Formula & Space group & Case & Functional & V/N [Å³ per atom] & experimental value \\
\hline
alpha-quartz GeO2 & P3121 & +0.75% uniaxial strain along [1-100] & rigid-ion Morse (force field) & 17 & unstrained GeO2 (P3121): volume = 13.54 Å³/atom (298 K, diffraction) \\